Task: estimate the DFT-r2SCAN result for Ir7Ta (P4/mmm) (spin-restricted).
Answer: cell volume per atom 14.5 Å^3/atom

Q: What does r2SCAN+rVV10 give for MgCd2ZnTe4 (I-42m)?
A: The magnetic moment is 0.00 Bohr magnetons per atom.

Task: estimate the DFT-PBEsol result for Hf2Ti4HgC4Cl3 (P-3m1).
Answer: cell volume per atom 15.5 Å^3/atom

Task: estimate the DFT-r2SCAN result for ZnSnP2 (Cm).
Answer: formation energy from the elements -0.26 eV/atom
Experiment gives ZnSnP2 (I-42d) a formation enthalpy of -86.6 kJ/mol, or -0.224 eV/atom.

Task: estimate the DFT-HSE06 result for CsScS2 (I-42d).
Answer: calculated band-gap energy 3.97 eV

Q: What does r2SCAN+U give for V2NaO4(0 1 0) surface (Pmmn) (on: anion)?
A: The E_ads(H) on an anion is -0.08 eV.

Task: estimate the r2SCAN+rVV10 result for SnHg2Ag2Zr15(0 0 1) surface (P42/m).
Answer: surface energy 2.02 J m⁻²

Task: estimate the r2SCAN+rVV10 result for BeSr4Sb2Te2 (Pccm).
Answer: density ρ 4.80 g/cm³, decomposition energy ΔEd (compound minus competing phases) 19 meV per atom and E_coh per atom 3.88 eV/atom

Task: estimate the DFT-r2SCAN result for VMn4N5 (I-4).
Answer: density ρ 5.03 g/cm³, decomposition energy ΔEd (compound minus competing phases) 67 meV per atom and E_coh per atom 4.83 eV/atom

Q: What does DFT-r2SCAN give for InZn4K7Se8(0 0 1) surface (Pm)?
A: The surface energy is 0.16 J m⁻².

Q: What does PBEsol against the same mixture relaxed again give for Sc18Hf4Zn41 (P3) (compare: mixture)?
A: The PBEsol energy relative to the mixture of competing phases is 24 meV per atom.

Task: estimate the r2SCAN+rVV10, with faces that a learned potential relaxed and DFT didn't result for GaLaSi (I41md).
Answer: 5 nm particle formation energy from slabs optimized with a machine learning potential rather than DFT -0.621 eV/atom

Task: estimate the DFT-r2SCAN result for ZnNiAs(2 1 0) surface (F-43m) (remark: on (210), next to Ni and Zn).
Answer: energy of dissociatively adsorbed H2 with adjacent fragments, using the r²SCAN functional -0.23 eV

Task: estimate the G₀W₀@r2SCAN (with r2SCAN's spin-orbit coupling added) result for Al5LiAs4Se2 (Pmc21).
Answer: calculated smallest direct gap from G0W0 with spin-orbit coupling 3.04 eV and smallest vertical gap minus band gap by single-shot GW including spin-orbit effects 0.07 eV

Task: estimate the DFT-r2SCAN result for Ni4MgAs2 (P42/mnm).
Answer: density ρ 7.30 g/cm³, decomposition energy ΔEd (compound minus competing phases) 11 meV per atom, E_coh per atom 4.05 eV/atom and D(EF) 0.50 per eV per atom

Task: estimate the DFT-r2SCAN result for Ni2PtIrO8 (Cmmm).
Answer: cell volume per atom 10.2 Å^3/atom

Q: What does DFT-r2SCAN give for CaSb2O4 (P42/mbc)?
A: The density ρ is 4.41 g/cm³ and the E_coh per atom is 4.62 eV/atom.

Task: estimate the r2SCAN+rVV10 result for Cr3Al4Cd2Te12 (C2/m).
Answer: exfoliation energy (E_exf) 15.0 meV/Å²

Task: estimate the r2SCAN+rVV10 result for InRbO2 (R-3m).
Answer: density ρ 6.30 g/cm³ and E_coh per atom 4.11 eV/atom

Q: What does DFT-r2SCAN give for Ni2LiSi4 (R-3m)?
A: The shear modulus μ is 28 GPa and the elastic modulus is 74 GPa.

Q: What does DFT-r2SCAN give for GdLiK2H6(1 1 1) surface (Fm-3m) (remark: perhaps lowered by a distortion)?
A: The surface energy is 0.29 J m⁻².

Q: What does r2SCAN+rVV10 give for the (10-2) surface of Na3ScF6 (P21/c) (remark: perhaps lowered by a distortion)?
A: The surface energy is 0.56 J m⁻².

Q: What does DFT-r2SCAN give for MgS (P4/m)?
A: The cell volume per atom is 18.2 Å^3/atom.
Experimentally, MgS (Fm-3m) has a volume of 17.61 Å³/atom (diffraction).

Task: estimate the DFT-r2SCAN result for MgNa2O2(1 0 1) surface (Immm).
Answer: surface energy 0.47 J m⁻²

Task: estimate the r2SCAN+rVV10 result for Bi6SrBa (Fm-3m).
Answer: density ρ 9.46 g/cm³, decomposition energy ΔEd (compound minus competing phases) 47 meV per atom, E_coh per atom 2.96 eV/atom and D(EF) 0.50 per eV per atom

Q: What does DFT-r2SCAN give for Al6AuLa (P4/mmm)?
A: The average energy of a set of vacancies is 0.77 eV.

Task: estimate the DFT-r2SCAN result for Y2Pd6B (P4/mmm).
Answer: cell volume per atom 16.3 Å^3/atom

Task: estimate the HSEsol result for LiP3H2 (P6122).
Answer: magnetic moment 0.00 Bohr magnetons per atom

Task: estimate the DFT-HSE06 result for Ti3AlRbO8 (Cm).
Answer: calculated band-gap energy 4.25 eV

Q: What does DFT-r2SCAN give for Cd3SnP2Se2 (P-4m2)?
A: The bulk modulus B0 is 58 GPa.

Task: estimate the DFT-HSE06 result for Gd3SbO7 (Cmcm).
Answer: calculated minimum direct energy gap 4.94 eV

Q: What does DFT-PBEsol give for Pt7OsRu8VSc15(10-14) surface (R3m)?
A: The surface energy is 1.98 J m⁻².